Computed values

[SevenNet-l3i5 (machine-learned potential)] HfTi2CrC4 (C2/m): volume = 10.4 Å³/atom
[GGA-PBEsol] TlCuTiTe3 (P21/m, no. 11): volume = 26.0 Å³/atom
[LDA+U] Ba2CrNbO6 (Fm-3m, no. 225) (remark: not the ground state): volume = 12.6 Å³/atom
[r²SCAN] CsK2CdF5 (Immm): volume = 19.5 Å³/atom
[AM05] Hf2CrIr (P4/mmm): volume = 16.3 Å³/atom
[vdW-DF-cx] CsRbH2Br4 (I422): volume = 31.9 Å³/atom
[r²SCAN] RuCo4Ni (Amm2, no. 38) (remark: doubtful): volume = 11.3 Å³/atom
[SevenNet-l3i5+D3(BJ) (machine-learned potential)] Pb2Hf5ZrO14 (Pm, no. 6): volume = 14.6 Å³/atom
[HSE] Sr-åkermanite (Sr2MgSi2O7) (P-421m): volume = 13.9 Å³/atom; vs experimental value: volume 13.81 Å³/atom (293 K, diffraction)
[GGA-PBEsol] Ti4RhAg (P4/mmm, no. 123): volume = 15.8 Å³/atom
[r²SCAN] ZnGeN2 (zinc germanium nitride) (R3m, no. 160): volume = 11.6 Å³/atom; vs experimental value: ZnGeN2 (Pna21): volume 11.40 Å³/atom (diffraction)
[PET-OMat-S (machine-learned potential)] Pt2Cu5Ge (Pbam): volume = 13.3 Å³/atom
[MACE-MPA-0 (machine-learned potential)] Ti2TaMn (P4/mmm): volume = 15.3 Å³/atom
[GGA-PBEsol] BaIr (Pnma, no. 62): volume = 29.4 Å³/atom
[GGA-PBEsol] Ga3B2NP4 (R3m, no. 160): volume = 14.7 Å³/atom
[MACE-MPA-0 (machine-learned potential)] D019 MoCo3: volume = 11.6 Å³/atom; vs experimental value: volume 11.69 Å³/atom (diffraction)
[HSE] ordered ZrTe1.5Se0.5 (Cm, no. 8): volume = 25.2 Å³/atom
[MACE-MPA-0 (machine-learned potential)] Ta3Ti3WCo5 (Imm2): volume = 14.3 Å³/atom
[SevenNet-0 (machine-learned potential)] Ba2Ru3O10 (C2/m, no. 12): volume = 15.0 Å³/atom
[GGA-PBEsol] InGa4AlN3As3 (P3, no. 143): volume = 17.1 Å³/atom
[SevenNet-l3i5+D3(BJ) (machine-learned potential)] SiSbTe3 (R-3, no. 148): volume = 30.7 Å³/atom
[SevenNet-l3i5 (machine-learned potential)] Ba2Sr3Ta4O15 (P3m1, no. 156): volume = 14.2 Å³/atom
[PET-OMAD-S (machine-learned potential)] rock-salt tantalum carbide (Fm-3m, no. 225): volume = 10.9 Å³/atom; vs experimental value: volume 11.04 Å³/atom (diffraction)
[GGA-PBEsol] epsilon1-copper germanide (Pmmn, no. 59): volume = 12.2 Å³/atom
[bond-order (force field)] CdTe (cadmium telluride) (I4/m, no. 87): volume = 42.5 Å³/atom; vs experimental value: CdTe (F-43m): volume 34.01 Å³/atom (diffraction)
[r²SCAN] Pd4AgAu2 (C2/c, no. 15): volume = 16.0 Å³/atom
[HSE] SrCaPt6Ga4 (P6/mmm, no. 191): volume = 18.1 Å³/atom
[MACE-MPA-0+D3(BJ) (machine-learned potential)] BaMg2P2O8 (P-3, no. 147): volume = 15.5 Å³/atom
[SevenNet-l3i5 (machine-learned potential)] NbRu5Al4 (P4/mmm, no. 123): volume = 14.2 Å³/atom
[r²SCAN] VF3 (vanadium(III) fluoride) (Pnma, no. 62): volume = 12.7 Å³/atom; vs experimental value: VF3 (R-3c): volume 12.95 Å³/atom (diffraction)
[HSE] ordered Mo1.5W1.5Si (R32, no. 155): volume = 14.5 Å³/atom
[PET-OMAD-S (machine-learned potential)] In4B4P2Sb3As3 (Fmm2, no. 42): volume = 21.4 Å³/atom